First-principles data

compound, space group, system, functional, remark, result, experiment
rhombohedral Ni-Pd compound Ni3Pd2, R-3m, -, PBEsol, -, average volume per atom 12.3 Å³/atom, -
AuGeN, P21/m, -, r2SCAN, -, formation energy from the elements -0.03 eV/atom, -
orthorhombic lithium hexafluoroaluminate, -, -, GW (G₀W₀@r²SCAN), -, calculated energy gap 14.06 eV, -
hexagonal HfO (hafnium monoxide), P-62m, no spin, r2SCAN, -, formation energy from the elements -2.79 eV/atom, -
orthorhombic GeO (germanium monoxide), Pmn21, no spin, r²SCAN+rVV10, -, average volume per atom 15.3 Å³/atom, -
tetragonal La2FeTiPN3, P4/nmm, "double counting: fixed, bands: pbesol, kelvin: 600", PBEsol+DMFT at 600 K with a fixed double counting, -, magnetic-ion share of the DMFT DOS at the gap edge where that share is smaller (0 if gapless or if a wide band sets the gap) 0.00 %, -
Ni2CuC2, P-3m1, -, r2SCAN, the magnetic order is undecided, largest atom-resolved magnetic moment 0.83 μ_B; saturation magnetization 0.30 T; absolute DOS spin polarization at E_F 66 %; energy of the lowest non-ferromagnetic order relative to the ferromagnetic state 0.0 meV per magnetic atom, -
KSr5Ti4V2N12, P4mm, -, r2SCAN, -, formation energy from the elements -1.43 eV/atom, -
triclinic Cs4Na2Cu4CoAlF24, P1, -, r²SCAN+U, -, formation energy from the elements -2.48 eV/atom, -
trigonal Ti4B2C3, P-3m1, no spin, r2SCAN, -, bulk modulus 256 GPa, -
NiSnO3, R3c, -, r²SCAN+U, -, shear modulus of elasticity 93 GPa; Young modulus 241 GPa, -
trigonal lithium beryllium aluminum oxide LiBe2AlO4, P3m1, -, r2SCAN, -, shear modulus of elasticity 112 GPa; Young modulus 279 GPa, -
Zn2CoMnO4, P3m1, -, r²SCAN+U, -, shear modulus of elasticity 35 GPa; Young modulus 97 GPa, -
tetragonal barium gold oxide BaAu2O2(103) surface, I41/amd, -, r2SCAN, -, E_vac − E_VBM 4.43 eV, -
tetragonal TeO2 (tellurium dioxide), P-421m, -, r²SCAN+D4, -, average volume per atom 17.1 Å³/atom, TeO2 (P41212): volume 14.70 Å³/atom (diffraction)
Ga2TeF4, P21/c, -, r2SCAN, -, average volume per atom 18.1 Å³/atom, -
tetragonal scandium tungsten copper carbide ScWCu2C, P4/nmm, -, r2SCAN, -, average volume per atom 12.8 Å³/atom, -
rhombohedral calcium magnesium vanadium oxide CaMg3VO5, R3m, -, r²SCAN+U, -, shear modulus of elasticity 109 GPa; Young modulus 264 GPa, -
Cu3Mg2GaO8, P4332, -, r2SCAN, -, average volume per atom 10.2 Å³/atom, -
MgZnScAlS5, P3m1, -, optB86b-vdW, -, formation energy from the elements -1.39 eV/atom, -
monoclinic Fe-Ni-Ir compound Fe2Ni2Ir, C2, -, r2SCAN, -, largest atom-resolved magnetic moment 3.12 μ_B; saturation magnetization 1.55 T; absolute DOS spin polarization at E_F 36 %; energy of the lowest non-ferromagnetic order relative to the ferromagnetic state 43 meV per magnetic atom, -
hexagonal Y-Pd-Ga compound YPd4Ga3, P63/mmc, -, r2SCAN, -, bulk modulus 133 GPa, -
monoclinic Cu2GeSb2S6(10-1) surface, Cm, -, r²SCAN+rVV10, perhaps lowered by a distortion, surface energy γ 0.41 J/m2, -
tetragonal Nb-Ir-Zn compound NbIr2Zn, I4/mmm, -, r2SCAN, -, shear modulus of elasticity 101 GPa; Young modulus 268 GPa, -